Calculated properties

scandium oxide (Pbcn, #60)
functional: r2SCAN
remark: without LO-TO splitting
highest Γ-point phonon frequency: 645 cm-1
measured: Sc2O3 (Ia-3): highest zone-centre phonon = 669 cm⁻¹ (powder, Raman)

Cd8S6SeTe (R3m, #160), +1% axial strain in the [0001] direction
functional: PET-OMAD-S (machine-learned potential)
remark: without LO-TO splitting
highest Γ-point phonon frequency: 289 cm-1

YSc2GaN4 (Pm, #6)
functional: SevenNet-0 (machine-learned potential)
remark: without LO-TO splitting
highest Γ-point phonon frequency: 622 cm-1

BaCu2SiSe2Te2 (C2, #5)
functional: PBEsol
remark: without LO-TO splitting
highest Γ-point phonon frequency: 388 cm-1

Mg6Al2N (Fm-3m), on the lattice of Mg6In2N
functional: r2SCAN
remark: without LO-TO splitting
highest Γ-point phonon frequency: 443 cm-1

α-ThSi2-type lanthanum digermanide, +1.5% axial strain in the [001] direction
functional: HSEsol
remark: without LO-TO splitting
highest Γ-point phonon frequency: 225 cm-1

AlB2-type niobium diboride, shear strain of +1.2% between the [11-20] and [0001] directions
functional: MACE-MPA-0 (machine-learned potential)
remark: without LO-TO splitting
highest Γ-point phonon frequency: 759 cm-1

BeCu2Cl4 (I-42m, #121), at 16 GPa
functional: HSE03
remark: without LO-TO splitting
highest Γ-point phonon frequency: 638 cm-1

LuPt2Al3 (P6/mmm, #191)
functional: PBEsol
remark: without LO-TO splitting
highest Γ-point phonon frequency: 496 cm-1

cubic perovskite BaRuO3 (Pm-3m)
functional: r2SCAN
remark: doubtful; without LO-TO splitting
highest Γ-point phonon frequency: 467 cm-1
measured: BaRuO3 (9-layer polytype, R-3m): highest zone-centre phonon = 625 cm⁻¹ (single crystal, 300 K, Raman scattering)

Sr2SnPbSi (Pm, #6), keeping the Sr2SnSiGe lattice
functional: PBEsol
remark: without LO-TO splitting
highest Γ-point phonon frequency: 329 cm-1

HgZn7S6Te2 (P3m1, #156), +2% (0001) biaxial strain
functional: PBEsol
remark: without LO-TO splitting
highest Γ-point phonon frequency: 328 cm-1

YCuSnSe2S (Cc, #9)
functional: r2SCAN
remark: without LO-TO splitting
highest Γ-point phonon frequency: 270 cm-1

Ga3AlAsSb3 (Pmm2, #25)
functional: r2SCAN
remark: without LO-TO splitting
highest Γ-point phonon frequency: 335 cm-1

indium nitride, shear strain of +3% between the [1-100] and [0001] directions
functional: r2SCAN
remark: without LO-TO splitting
highest Γ-point phonon frequency: 573 cm-1
measured: InN (F-43m): highest zone-centre phonon = 457 cm⁻¹ (film, Raman scattering)

CaHSCl (P63mc)
functional: PBEsol
remark: without LO-TO splitting
highest Γ-point phonon frequency: 2629 cm-1

La3Tl3S3TeSe2 (Cm)
functional: PBEsol
remark: without LO-TO splitting
highest Γ-point phonon frequency: 224 cm-1

Ni2GeO4 (Fd-3m), +2% biaxial strain in the (001) plane, other dimensions held
functional: rigid-ion Morse (force field)
remark: without LO-TO splitting
highest Γ-point phonon frequency: 847 cm-1

strontium stannate (Imma, #74), shear strain of +0.75% between the [010] and [100] directions
functional: PBEsol
remark: without LO-TO splitting
highest Γ-point phonon frequency: 729 cm-1

In4NAs3 (Amm2), -1.5% biaxial strain in the (001) plane
functional: HSE06
remark: without LO-TO splitting
highest Γ-point phonon frequency: 450 cm-1

Mg4ZnS2Se3 (Imm2, #44)
functional: PET-OMat-S (machine-learned potential)
remark: without LO-TO splitting
highest Γ-point phonon frequency: 355 cm-1

HfRu2B2 (I4/mmm), at 8 GPa
functional: HSE06
remark: without LO-TO splitting
highest Γ-point phonon frequency: 499 cm-1

Ti4PN2S (P-6m2, #187)
functional: PBEsol
remark: without LO-TO splitting
highest Γ-point phonon frequency: 578 cm-1

TaAu5 (C2/m, #12), at 6 GPa
functional: PET-OMAD-S (machine-learned potential)
remark: without LO-TO splitting
highest Γ-point phonon frequency: 171 cm-1

WNbC2 (Pmm2, #25), keeping the WMoC2 lattice
functional: MACE-MPA-0 (machine-learned potential)
remark: without LO-TO splitting
highest Γ-point phonon frequency: 662 cm-1

YCuS2 (P3m1, #156)
functional: LDA
remark: without LO-TO splitting
highest Γ-point phonon frequency: 358 cm-1

cesium hexafluoroiodate(V) (R-3, #148), +1% (10-10) biaxial strain
functional: PBEsol
remark: without LO-TO splitting
highest Γ-point phonon frequency: 556 cm-1

BaEu4Y (P4/mmm), on the lattice of BaEu4Ca
functional: SevenNet-l3i5 (machine-learned potential)
remark: without LO-TO splitting
highest Γ-point phonon frequency: 95 cm-1

4H hexagonal silver, +1.2% axial strain in the [11-20] direction
functional: PBEsol
remark: without LO-TO splitting
highest Γ-point phonon frequency: 180 cm-1

Bi2ScO4F (C2/m, #12), keeping the Bi2TlO4F lattice
functional: r2SCAN+D3(BJ)-ATM
remark: without LO-TO splitting
highest Γ-point phonon frequency: 505 cm-1

Ca2MgNBi (P4/mmm, #123), keeping the Ca2MgNSb lattice
functional: PBEsol
remark: without LO-TO splitting
highest Γ-point phonon frequency: 448 cm-1

Zn2SnGeP4 (I-4, #82)
functional: r2SCAN+D3(BJ)
remark: without LO-TO splitting
highest Γ-point phonon frequency: 382 cm-1